First-principles data

We ran HSE06 hybrid DFT on monoclinic Cd2Ca3SrO6 (space group C2, No. 5) and found that its ρ is 5.215 g/cm^3, its average distance from each atom to its closest neighbor is 2.348 angstrom, its lattice parameter along the a axis is 5.865 angstrom, its b-axis lattice constant is 10.29 angstrom, its length of lattice vector c is 5.895 angstrom and its cell angle beta (conventional cell) is 108.8 deg.
We ran r2SCAN meta-GGA on tetragonal ScYP2 (space group P4/mmm, No. 123) and found that its ρ is 3.870 g/cm^3, its average distance from each atom to its closest neighbor is 2.757 angstrom, its average distance from Sc to its 6 nearest neighbors is 2.759 angstrom and its average distance from Y to its 6 nearest neighbors is 2.759 angstrom.
We ran r2SCAN meta-GGA on rhombohedral InB3N3As (space group R3m, No. 160) and found that its ρ is 5.382 g/cm^3, its average distance from each atom to its closest neighbor is 1.617 angstrom, its lattice parameter along the a axis is 3.053 angstrom, its length of lattice vector c is 30.30 angstrom and its average In-site bond length (3 nearest neighbors) is 2.063 angstrom.
We ran r2SCAN meta-GGA on cubic PbMn (space group P213, No. 198) and found that its ρ is 9.740 g/cm^3, its average distance from each atom to its closest neighbor is 2.958 angstrom, its lattice parameter along the a axis is 5.633 angstrom and its average Pb-site bond length (13 nearest neighbors) is 3.236 angstrom.
When tetragonal Au2CeSi2 (space group I4/mmm, No. 139) is calculated with DFT (PBEsol), the ρ is 10.64 g/cm^3, the average distance from each atom to its closest neighbor is 2.584 angstrom, the lattice parameter along the a axis is 4.262 angstrom, the length of lattice vector c is 10.14 angstrom and the average Ce-site bond length (16 nearest neighbors) is 3.269 angstrom. As measured, it has a = 4.301, c = 10.212 Å (diffraction).
We ran r2SCAN meta-GGA on Zn3CdSTe3 (space group Cm) and found that its ρ is 5.449 g/cm^3, its average distance from each atom to its closest neighbor is 2.497 angstrom, its lattice parameter along the a axis is 8.580 angstrom, its b-axis lattice constant is 8.545 angstrom, its length of lattice vector c is 7.353 angstrom and its cell angle beta (conventional cell) is 125.1 deg.
When monoclinic PtPdSr2H8 (space group C2/m, No. 12) is calculated with r2SCAN meta-GGA, the ρ is 5.439 g/cm^3, the average distance from each atom to its closest neighbor is 1.808 angstrom, the lattice parameter along the a axis is 8.221 angstrom, the b-axis lattice constant is 4.981 angstrom, the length of lattice vector c is 8.227 angstrom and the cell angle beta (conventional cell) is 118.5 deg.
When PtS-type PtO is calculated with r2SCAN meta-GGA, the ρ is 13.52 g/cm^3, the average distance from each atom to its closest neighbor is 2.050 angstrom, the lattice parameter along the a axis is 3.130 angstrom and the average Pt-site bond length (4 nearest neighbors) is 2.050 angstrom. As measured, PtO (P42/mmc) has a density of 14.1 g/cm³ and a = 3.04, c = 5.33 Å (B17 type).
When monoclinic SiSSe (space group Cc, No. 9) is calculated with r2SCAN meta-GGA, the ρ is 3.147 g/cm^3, the average distance from each atom to its closest neighbor is 2.189 angstrom, the lattice parameter along the a axis is 8.092 angstrom, the b-axis lattice constant is 8.151 angstrom, the length of lattice vector c is 5.915 angstrom and the cell angle beta (conventional cell) is 131.2 deg. Measurements on SiSSe (phase not stated) find a density of 2.63 g/cm³ (orthorhombic, shock-synthesised).
We ran r2SCAN meta-GGA on tetragonal AlNi2Mo (space group P4/mmm, No. 123) and found that its ρ is 8.126 g/cm^3, its average distance from each atom to its closest neighbor is 2.504 angstrom, its lattice parameter along the a axis is 2.682 angstrom, its length of lattice vector c is 6.830 angstrom and its average Ni-site bond length (14 nearest neighbors) is 2.713 angstrom.
When tetragonal Al2AuAg (space group P4mm, No. 99) is calculated with r2SCAN meta-GGA, the ρ is 9.007 g/cm^3, the average distance from each atom to its closest neighbor is 2.641 angstrom, the average distance from Au to its 6 nearest neighbors is 2.696 angstrom and the average distance from Ag to its 6 nearest neighbors is 2.708 angstrom.
We ran r2SCAN meta-GGA on Mo (-0.8% equibiaxial strain in (110)) and found that its ρ is 10.29 g/cm^3, its average distance from each atom to its closest neighbor is 2.707 angstrom, its smallest first-neighbour distance of molybdenum is 2.707 angstrom, its distance from molybdenum to the furthest atom in its first coordination sphere is 2.734 angstrom and its strain perpendicular to the (110) plane is 0.685 %. In the lab, unstrained Mo (bcc, Im-3m) shows a density of 10.22 g/cm³ (293 K).
When Ta4V2N3 (space group C2/m) is calculated with r2SCAN meta-GGA, the ρ is 12.96 g/cm^3, the average distance from each atom to its closest neighbor is 2.079 angstrom, the lattice parameter along the a axis is 5.104 angstrom, the b-axis lattice constant is 9.031 angstrom, the length of lattice vector c is 4.834 angstrom and the cell angle beta (conventional cell) is 93.24 deg.
We ran r2SCAN meta-GGA on trigonal Lu2S2Te (space group P-3m1, No. 164) and found that its ρ is 7.150 g/cm^3, its average distance from each atom to its closest neighbor is 2.753 angstrom, its lattice parameter along the a axis is 4.370 angstrom, its length of lattice vector c is 7.606 angstrom and its average Lu-site bond length (4 nearest neighbors) is 2.666 angstrom.
When monoclinic In6As2PSb3 (space group C2/m, No. 12) is calculated with DFT (PBEsol), the ρ is 6.953 g/cm^3, the average distance from each atom to its closest neighbor is 2.823 angstrom, the lattice parameter along the a axis is 6.962 angstrom, the b-axis lattice constant is 12.05 angstrom, the length of lattice vector c is 7.405 angstrom and the cell angle beta (conventional cell) is 108.2 deg.
We ran r2SCAN meta-GGA on Mg2HgSTe2 (space group Imm2) and found that its ρ is 4.860 g/cm^3, its average distance from each atom to its closest neighbor is 2.658 angstrom, its lattice parameter along the a axis is 4.447 angstrom, its b-axis lattice constant is 4.464 angstrom, its length of lattice vector c is 18.47 angstrom and its average Mg-site bond length (4 nearest neighbors) is 2.709 angstrom.
When Sn2Pb3GeTe6 (space group P1) is calculated with DFT (PBEsol), the ρ is 7.465 g/cm^3, the average distance from each atom to its closest neighbor is 3.039 angstrom, the lattice parameter along the a axis is 7.716 angstrom, the b-axis lattice constant is 7.737 angstrom, the length of lattice vector c is 7.740 angstrom and the average distance from Ge to its 6 nearest neighbors is 3.031 angstrom.
We ran HSE06 hybrid DFT on triclinic GaAgZnSe2S (space group P1, No. 1) and found that its ρ is 5.133 g/cm^3, its average distance from each atom to its closest neighbor is 2.378 angstrom, its lattice parameter along the a axis is 6.976 angstrom, its b-axis lattice constant is 6.992 angstrom, its length of lattice vector c is 7.079 angstrom and its average Zn-site bond length (4 nearest neighbors) is 2.429 angstrom.
We ran r2SCAN meta-GGA on tetragonal Hg2SeTe (space group I-42d, No. 122) and found that its ρ is 7.758 g/cm^3, its average distance from each atom to its closest neighbor is 2.732 angstrom, its lattice parameter along the a axis is 6.387 angstrom, its length of lattice vector c is 12.76 angstrom and its average Hg-site bond length (4 nearest neighbors) is 2.766 angstrom.
We ran r2SCAN meta-GGA on trigonal Cd3Be3SeTe5 (space group P3m1, No. 156) and found that its ρ is 5.391 g/cm^3, its average distance from each atom to its closest neighbor is 2.550 angstrom, its lattice parameter along the a axis is 4.230 angstrom, its length of lattice vector c is 21.50 angstrom and its average Be-site bond length (4 nearest neighbors) is 2.516 angstrom.
When monoclinic Hg3Zn2MgS5Se (space group Cm, No. 8) is calculated with r2SCAN meta-GGA, the ρ is 5.823 g/cm^3, the average distance from each atom to its closest neighbor is 2.439 angstrom, the lattice parameter along the a axis is 17.93 angstrom, the b-axis lattice constant is 4.033 angstrom, the length of lattice vector c is 8.071 angstrom and the cell angle beta (conventional cell) is 103.2 deg.
We ran r2SCAN meta-GGA on Pt5AlGa (space group P4/mmm) and found that its ρ is 16.31 g/cm^3, its average distance from each atom to its closest neighbor is 2.607 angstrom, its lattice parameter along the a axis is 3.915 angstrom, its length of lattice vector c is 7.122 angstrom and its average Ga-site bond length (8 nearest neighbors) is 2.551 angstrom.
When orthorhombic MoSe3 (space group Imma, No. 74) is calculated with DFT (PBEsol), the ρ is 6.260 g/cm^3, the average distance from each atom to its closest neighbor is 2.467 angstrom, the lattice parameter along the a axis is 7.053 angstrom, the b-axis lattice constant is 8.610 angstrom, the length of lattice vector c is 5.816 angstrom and the mean first-shell distance at the Se site is 2.469 angstrom.
We ran r2SCAN meta-GGA on orthorhombic SiGe (space group Imm2, No. 44) and found that its ρ is 3.920 g/cm^3, its average distance from each atom to its closest neighbor is 2.375 angstrom, its lattice parameter along the a axis is 3.909 angstrom, its b-axis lattice constant is 12.92 angstrom, its length of lattice vector c is 6.760 angstrom and its average Si-site bond length (4 nearest neighbors) is 2.387 angstrom.